| formula | symmetry | case | experimental value | functional | remark | result |
|---|---|---|---|---|---|---|
| Ca5Ag3 | I4/mcm | - | - | r²SCAN | - | mass per unit volume 3.69 g/cm3; energy relative to competing phases -6 meV/atom; cohesive energy (E_coh) 2.64 eV atom⁻¹; DOS at the Fermi level 0.64 per eV per atom |
| wolframite-type ScNbO4 | P2/c | temperature: 300 | - | Boltzmann equation in the hybrid HSE06 | - | average κ_L at room temperature (HSE06, BTE) 8.50 W m⁻¹ K⁻¹; HSE06-BTE phonon thermal conductivity at room temperature, minimised over all directions 5.90 W m⁻¹ K⁻¹; highest-to-lowest directional ratio of lattice thermal conductivity κ_l at room temperature obtained by solving the BTE with HSE06 1.83; avg. phonon linewidth/frequency (300 K, BTE, HSE06) 1.80 %; coherence (tunnelling) conductivity normalised to total κ_L at room temperature (HSE06 + BTE) 6.00 % |
| AgZn2GaS4 | I-42m | - | - | HSE06 | - | calculated minimum direct band gap 2.65 eV; calculated energy gap including spin-orbit interaction 2.65 eV; mass per unit volume 4.35 g/cm3; energy relative to competing phases 8 meV/atom |
| SrCuF4 | I4/mcm | temperature: 300 | - | Boltzmann equation in PET-OMat, on a structure that the potential relaxed and DFT didn't | without scattering by spins | orientationally averaged κ_ph at room temperature from the BTE with MLIP force constants 3.60 W m⁻¹ K⁻¹; MLIP-BTE lattice thermal conductivity κ_L in the best-conducting direction at room temperature 3.72 W m⁻¹ K⁻¹; MLIP-BTE phonon thermal conductivity at room temperature, minimised over all directions 3.55 W m⁻¹ K⁻¹; κ_L,max/κ_L,min at room temperature (MLIP, BTE) 1.05; average lattice thermal conductivity without isotope scattering at room temperature from the Boltzmann transport equation with a machine-learned interatomic potential 3.61 W m⁻¹ K⁻¹; a-axis lattice thermal conductivity at room temperature (BTE, machine-learned potential) 3.55 W m⁻¹ K⁻¹ |
| Sc2GeTe4 | C2/m | - | - | HSE06 | - | calculated minimum direct band gap 1.56 eV; mass per unit volume 5.36 g/cm3; energy relative to competing phases 43 meV/atom |
| AlVO3 | R-3 | - | - | r2SCAN+U | - | shear modulus μ 115 GPa; Young's modulus (Y) 297 GPa |
| Hf2CdC | P63/mmc | - | - | r²SCAN | - | E_f -0.63 eV atom⁻¹ |
| Na2TeO3 | P21/c | gap: HSE06, wavelength: 589, thickness: 500 | - | r2SCAN with independent particles and HSE06's gap, at long wavelengths | - | index of refraction n(λ → ∞) at the independent-particle level 1.86; Δn(ω→0) in the IPA 0.134 |
| In2HfO5 | Pnma | - | - | DD-r2SCANH with spin-orbit coupling | - | minimum direct energy gap less the fundamental gap with the dielectric-dependent hybrid DD-r²SCANH 0.04 eV |
| In3SbSe6 | C2/m | - | - | r2SCAN+rVV10 | - | average volume per atom 27.9 A^3/atom |
| Mg2HgZnTe4 | I-42m | - | - | r2SCAN+rVV10 | - | average volume per atom 32.3 A^3/atom |
| L21 Ni2TaAl | - | pH: 7 | - | a Pourbaix diagram (r2SCAN, with tabulated energies of ions and oxides) | - | energy above the Pourbaix hull at pH = 7 and E = 1.23 V 5.32 eV atom⁻¹; mole fraction of constituent elements other than O and H leached or evolved as gas at 1.23 V, pH 7 50 %; Pilling–Bedworth ratio for the O-containing solids formed at pH 7 and 1.23 V 1.1 |
| Ba2PdSn3 | P6/mmm | spin-orbit: if heavy | - | the bands' velocities (r2SCAN, with PBEsol's spin-orbit correction) | - | unscreened plasma frequency (r2SCAN, spin-orbit corrected where applicable) 2.22 eV |
| Magnéli phase V6O11 | - | double counting: fixed, bands: pbesol, kelvin: 600 | - | PBEsol+DMFT at 600 K with a fixed double counting, paramagnetic | - | gap in the paramagnetic DMFT spectral function 0.0 eV; largest screened local moment along one axis from paramagnetic DMFT 1.65 μ_B; largest instantaneous local magnetic moment along one axis from DMFT 2.03 μ_B |
| Dy2Ni2In | P4/mbm | - | - | r2SCAN+rVV10 | - | bulk modulus 94 GPa |
| NaLiGeF6 | P312 | - | - | r2SCAN+rVV10 | - | E_f -2.98 eV atom⁻¹ |
| LiFePO4 | Pnma | temperature: 300 | - | Boltzmann equation in the hybrid HSE06 | - | avg. phonon linewidth/frequency (300 K, BTE, HSE06) 5.94 %; coherence (tunnelling) conductivity normalised to total κ_L at room temperature (HSE06 + BTE) 20.84 % |
| Lu6UO12 | R-3 | temperature: 300, grain: 20, mass of: U, mass: 183.8 | - | Boltzmann equation in r2SCAN, with U's mass set to 183.8 | - | mean phonon thermal conductivity κ_ph for 20 nm grains at room temperature from the Boltzmann transport equation with r2SCAN force constants and an altered mass for one atomic species 2.04 W m⁻¹ K⁻¹ |
| NaZn2Al4 | Cmmm | - | - | r²SCAN | - | shear modulus μ 30 GPa; Young's modulus (Y) 77 GPa |
| MoRu2 | C2/m | - | - | r²SCAN | - | average volume per atom 14.2 A^3/atom |
| Fe4GeAs3 | Pm | - | - | r2SCAN, with independent particles | - | 248 nm k value of the film 2.77; n (film, λ = 248 nm) 2.40 |
| Nb4Cr2Si5 | Ibam | - | - | r²SCAN | - | shear modulus μ 118 GPa; Young's modulus (Y) 288 GPa |
| BaMo2O4(PO4)2 | P21/c | - | - | r²SCAN | - | lattice thermal conductivity κ_a at room temperature from r2SCAN BTE calculations 3.17 W m⁻¹ K⁻¹; κ_L along b at room temperature (r2SCAN, phonon BTE) 1.83 W m⁻¹ K⁻¹; κ_L along c at room temperature (r2SCAN-BTE) 1.80 W m⁻¹ K⁻¹; r2SCAN BTE mean free path Λ_50 at 50% thermal conductivity accumulation at room temperature 13.9 nm; directionally averaged lattice thermal conductivity κ_l at room temperature for a monoisotopic composition (Peierls–Boltzmann equation, r2SCAN) 2.25 W m⁻¹ K⁻¹; proportion of heat-carrying phonon scattering due to four-phonon interactions in an r2SCAN BTE calculation at room temperature 11.3 % |
| ZrGeTe4 | Cmc21 | - | band gap 0.5 eV (photoresponse onset) | HSE06 | - | calculated E_gap 0.65 eV |